compound  space group  system  functional  remark  result  experiment
ordered InP₀.₅As₀.₂₅Sb₀.₂₅  I4̄2m, #121  S_As, 1 out of 4  mBEEF  -  energy of substitution 0.18 eV  -
Mg₂In₃  R3̄m, #166  -  r2SCAN  -  formation energy from the elements -0.09 eV per atom  -
ordered Ba₀.₅Ca₁.₅SnSb₂  C2, #5  -  PBEsol  -  mean Ba–neighbor distance (8 nearest neighbors) 3.468 Å; mean Ca–neighbor distance (8 nearest neighbors) 3.358 Å  -
V3W3Mo  P-1  (100) surface, 9.2 Å film  r2SCAN+SOC  -  work function 4.16 eV  -
Zr3Rh2PdAl3  P31m  Mn substituting for Rh, 1 in 6  r2SCAN  -  electronic DOS in a window of about ±0.4 eV centered on the Fermi energy 0.510 states/eV per atom  -
GaTe (gallium telluride)  R3̄m, #166  atomically thin sheet, 2L  GAM  -  computed Eg (direct) 1.274 eV  GaTe (P63/mmc): smallest direct gap = 1.45 eV (film, optical transmission)
Ag₃PO₄ (silver phosphate)  R3c, #161  -  optB88-vdW  -  computed width of the largest electronic gap close to EF 0.667 eV; computed energy gap between occupied and unoccupied states 0.667 eV  -
α-ferric oxide  -  -  PBEsol+DMFT  -  computed energy gap 3.87 eV  band gap = 2.2 eV (α, pure)
Sr5Pd2Sn  Fmmm  neutral Sr vacancy (3-fold site), 32-atom cell  PBEsol  -  electronic DOS in a window of about ±0.4 eV centered on the Fermi energy 0.514 states/eV per atom  -
Rb₂MgSnTe₄  I4̄2m, #121  -  SCAN  -  directionally averaged hole effective mass (harmonic mean) 0.743 mₑ  -
SrPdAuSi2  I-4m2  (100) surface, 6.5 Å film  HSE06  doubtful: it includes the strain energy of another functional's geometry  surface energy σ 1.00 J/m2  -
Sc₅AgSe₈  F4̄3m, #216  -  LDA  doubtful: it includes the strain energy of another functional's geometry  formation energy from the elements -1.47 eV per atom  -